With SCAN, we obtain for V3GeO8 [Immm] a magnetic moment per atom of 0.25 μB per atom.

Calculations on VAu$_{2}$ intermetallic [Cmcm, orthorhombic] (-1.5% uniaxial strain along [100]) with BEEF-vdW yield a magnetic moment per atom of 0.00 μB per atom.

Calculations on MoW$_{3}$Se$_{6}$Te$_{2}$ [Pmm2, orthorhombic] (+2.25% shear strain between [010] and [001]) with r2SCAN+rVV10 yield a CBM effective mass of 0.59 m_e.

With PET-MAD-S 1.6 (machine-learned potential), we obtain for SrRaSTe [P2$_{1}$/m, monoclinic] (Pm order with 50% unlike pairs) a total energy with respect to the R3m-ordered phase of -6.366 meV per atom.

With PBEsol, we obtain for SnMg$_{2}$SiN$_{4}$ [I$\bar{4}$, tetragonal] (-2% uniaxial strain along [001]) a wavenumber of the lowest-lying optical phonon at the Brillouin zone centre (negative if imaginary) of 226.2 cm-1, an average ε$_{∞}$ of 5.214, an orientationally averaged refractive index in the long-wavelength limit of 2.283 and a signed birefringence (n$_{ε}$ − n$_{ω}$) of 0.093.

Calculations on Ba$_{6}$TiO$_{8}$ (barium titanium oxide) [Fm$\bar{3}$m, cubic] with r2SCAN (remark: doubtful: two programs disagree under PBEsol) yield a single-crystal elastic constant C11 of 145.1 GPa.

Calculations on MnIn$_{2}$ intermetallic [P4/mmm, tetragonal] with PBEsol yield a single-crystal elastic constant C12 of 10.56 GPa, a single-crystal elastic constant C13 of 46.32 GPa, a single-crystal elastic constant C33 of 211.5 GPa, a single-crystal elastic constant C44 of 41.84 GPa, a maximum local spin moment of 2.343 μB and a VRH Poisson's ratio of 0.248.

When In2O3 (cubic bixbyite, Ia-3) is measured, a = 10.117 Å (single crystal, flux-grown). When unstrained In2O3 (Ia-3) is measured, the density is 7.2 g/cm³. With r2SCAN, we obtain for bixbyite In$_{2}$O$_{3}$ [Ia$\bar{3}$, cubic] (-0.75% biaxial strain in the (111) plane) a cell parameter a of 10.15 Å, a mass per unit volume of 7.049 g/cm³, an average nearest-neighbor distance of 2.136 Å, a shortest In–neighbor distance in the first coordination shell of 2.124 Å, a longest In bond length in the first coordination shell of 2.249 Å and a strain component in the direction normal to (111) of 0.742 %.

Measurements on unstrained Na4TeO5 (P-1) find a volume of 11.88 Å³/atom (diffraction). With PET-OMAD-S (machine-learned potential), we obtain for Na$_{4}$TeO$_{5}$ [I4, tetragonal] (+0.5% biaxial strain in the (110) plane) a V/N of 13.3 Å^3/atom.

With r2SCAN, we obtain for ZnHgSi$_{2}$O$_{6}$ [P3m1, trigonal] a calculated E$_{g}$^dir of 0.200 eV.

With PET-OMat-S (machine-learned potential), we obtain for TaNb$_{2}$SiGe$_{5}$ [C2, monoclinic] (-1.2% biaxial strain in the (001) plane) a total energy per atom referenced to zero strain of 4.041 meV per atom and an average in-plane stress (σ$_{xx}$ + σ$_{yy}$)/2 (tensile > 0) of -3.387 GPa.

Calculations on ordered Ta$_{2.75}$Nb$_{0.25}$Cr [Pm$\bar{3}$m, cubic] (-1% uniaxial strain along [111]) with r2SCAN yield a cell parameter a of 6.396 Å, a mass per unit volume of 14.55 g/cm³, an average nearest-neighbor distance of 2.739 Å, a shortest Nb–neighbor distance in the first coordination shell of 2.739 Å, a longest Nb bond length in the first coordination shell of 2.769 Å and a mean transverse normal strain of 0.443 %.